First-principles data

Crystal  Symmetry  System  Theory  Remark  Result  experimental value
TaCu  R-3m  -  LDA  -  density of states within about 0.2 eV of the Fermi level 0.765 states/eV per atom  -
Ca2ZrTiO6  P4/mmm  on the lattice of Sr2ZrTiO6  HSE06  -  computed smallest direct gap 3.558 eV  -
InSbSe2Te  R3m  -  PET-OMAD-S+D3(BJ) (machine-learned potential)  without LO-TO splitting  top optical phonon 197 cm-1  -
Fe3CoPt4Ag4  Pmm2  -  PET-OMat-S (machine-learned potential)  -  energy of formation 0.07 eV/atom  -
Co₂PdPt  Pmmm, #47  -  PET-OMat-S (machine-learned potential)  -  volume 13.4 Å³/atom  -
GeSb2S2Te2  -  sheet, +0.8% biaxial strain in its plane  LDA  -  hole mass (harmonic mean over directions) 1.496 m_e  -
WMoS2Se2  P-6m2  +3% biaxial strain in the (0001) plane, other dimensions held  GFN1-xTB (tight binding)  doubtful: it relaxed to a cell whose proportions differ from the given one's by over 8%; without LO-TO splitting  top optical phonon 381 cm-1  -
ZrNbSe2Te2  P2/m  -  SevenNet-l3i5 (machine-learned potential)  -  shear modulus (Hill average) 9.34 GPa; Young's modulus (Hill average) 22.08 GPa  -
CoIn₂N₄Ti  P-6m2, #187  -  PBEsol  -  computed band gap 0.00 eV  -
AuGd₆Pd₇  R-3, #148  -  PBE+U  -  largest spin moment on one atom 6.940 μB  -
AgSbTe₂  R-3m, #166  -  PET-OMat-S (machine-learned potential)  -  volume 28.6 Å³/atom  AgSbTe2 (P4/mmm): volume 27.91 Å³/atom (293 K, diffraction)
Mo₂SSe₃  P-3m1, #164  +1.5% biaxial strain in (0001), no Poisson relaxation  PBE+D3(BJ)  -  hole mass (harmonic mean over directions) 0.845 m_e; energy relative to the unstrained cell 5.857 meV/atom; mean in-plane stress, positive in tension 3.375 GPa  -